r²SCAN+U run on LiCuO2 in I41/amd finished: volume per atom = 8.3 Å³/atom
G0W0@r²SCAN, with spin-orbit coupling where it matters, at 300 K run on Ca2SiTeO7 in Imma, start: r²SCAN, carriers: holes finished: DOS mass of holes m_dh from G0W0 quasiparticle bands = 3.69 m_e
r2SCAN run on CoNi3Si8 (cobalt nickel silicide) in I4/mmm, spin-orbit: if heavy finished: 300 K resistivity of 8-nm-wide square nanowires from r2SCAN, corrected for spin-orbit interaction where applicable = 25.6 μΩ·cm
HSE06+D3 run on BaAg2Te2 (barium silver telluride) in Pnma finished: heat of formation = -0.94 eV per atom
HSE06 run on BaLaNb2O3N3 in Pmc21 finished: heat of formation = -2.17 eV per atom
r2SCAN run on Ca5(BO3)3F in Cm finished: net magnetization = 0.00 Bohr magnetons per atom
r2SCAN run on Y-Mg compound YMg2 in I4/mmm finished: heat of formation = -0.06 eV per atom; vs expt.: YMg2 (P63/mmc): formation enthalpy = -36.01 kJ/mol (calorimetry)
r2SCAN run on RuAl3 in I4/mmm, (111) surface finished: surface energy γ = 1.24 J m-2
Boltzmann equation in r²SCAN run on KLuO2 (potassium lutetium oxide) in R-3m, temperature: 300 finished: mean phonon thermal conductivity at room temperature calculated with the r2SCAN functional = 10.1 W/(m·K), lowest directional κ_L at room temperature (r2SCAN, phonon BTE) = 4.20 W/(m·K), lattice thermal conductivity anisotropy ratio κ_max/κ_min at room temperature (BTE, r2SCAN) = 3.12, ⟨Γ/ω⟩ (phonon BTE, r2SCAN, 300 K) = 1.95 %, coherence fraction κ_C/(κ_P + κ_C) at room temperature from r2SCAN BTE calculations = 1.39 %
Boltzmann transport in two models of scattering (r²SCAN's bands fitted to HSE06's, with spin-orbit coupling) run on HgSnS (mercury tin sulfide) in P21/m finished: two-signed Seebeck coefficient at 600 K = 61 μV/K
r2SCAN run on TiO2 (titanium oxide) in P321, (10-10) surface finished: surface energy γ = 1.06 J m-2; vs expt.: TiO2 (rutile, P42/mnm): mean surface energy = 2.2 J/m² (surface enthalpy)
HSE06 run on In2SnTa2O6 (indium tin tantalum oxide) in C2/m finished: heat of formation = -2.04 eV per atom
Boltzmann equation in r²SCAN+rVV10 run on As2Te2Se in R-3m, temperature: 300 finished: ⟨Γ/ω⟩ (phonon BTE, r2SCAN, 300 K) = 11.23 %
phonons alone in r²SCAN, at 300 K run on Zr2CN in R-3m, spin-orbit: if heavy finished: resistivity due to electron-phonon scattering at room temperature = 12.76 μΩ·cm, electron MFP at room temperature (r²SCAN, incl. SOC correction if any) = 8.7 nm
Boltzmann equation in the hybrid HSE06, with Ge's mass set to 47.9 run on TiGe2O6 in P42/mnm, temperature: 300, grain: 20, mass of: Ge, mass: 47.9 finished: relative coherence contribution to the lattice thermal conductivity at room temperature (BTE, HSE06, mass of one element modified) = 5.31 %, four-phonon scattering fraction for heat-carrying phonons at room temperature (BTE, HSE06, one element's mass changed) = 3.9 %, phonon mean free path at 50% cumulative lattice thermal conductivity at room temperature (BTE, HSE06, one element's mass changed) = 42.3 nm, κ_L along a at room temperature (HSE06 BTE, one element's mass changed) = 17.28 W/(m·K), lattice thermal conductivity along the b axis at room temperature from the Boltzmann transport equation in HSE06 with the atomic mass of one element changed = 17.28 W/(m·K), κ_lat,c (300 K, BTE, HSE06, mass substitution on one element) = 23.73 W/(m·K)
r2SCAN run on K2MgTiSi2 (potassium magnesium titanium silicide) in P-4m2, (001) surface finished: surface energy γ = 0.14 J m-2